Calculated properties

Formula & Space group & System & expt. & Method & Remark & Result \\
\hline
Ga5NP3As & R3m & - & - & PBEsol & - & K0 88 GPa \\
TiSnPtS6 & Cm & nanosheet, 1 layer & - & r2SCAN+SOC & doubtful & electron effective mass 0.62 m_0 \\
Pu2TaRh9 & P-3m1 & - & - & HSE06 & doubtful: it includes the strain energy of another functional's geometry & PuRh3–TaRh3 mixing energy (Pm-3m endmembers as reference) 18.48 meV per atom \\
Ir3Cu4Al3 & P2/m & (100)-oriented surface, 5.6 Å film & - & PBEsol & - & WF 4.6 eV \\
WPt14Pd & P4/mmm & Ir substituting for Pt (site 1 of 5), 1 in 28 & - & rev-vdW-DF2 & - & D(E) averaged from about 0.4 eV below to about 0.4 eV above EF 1.184 states/eV per atom \\
RuCo3 & P-3m1 & (10-10) surface, 11.1 Å film & - & PBEsol & - & WF 4.9 eV \\
ZnSnWO6 & P-31c & - & - & PBEsol & - & electron effective mass 1.14 m_0 \\
cadmium telluride (CdTe) & Pbca & (010)-oriented surface, 4.6 Å film & bulk CdTe (F-43m): band gap = 1.51 eV (single crystal, 300 K, optical absorption) & HISS+SOC & - & calculated lowest direct band-gap energy E_dir 3.060 eV \\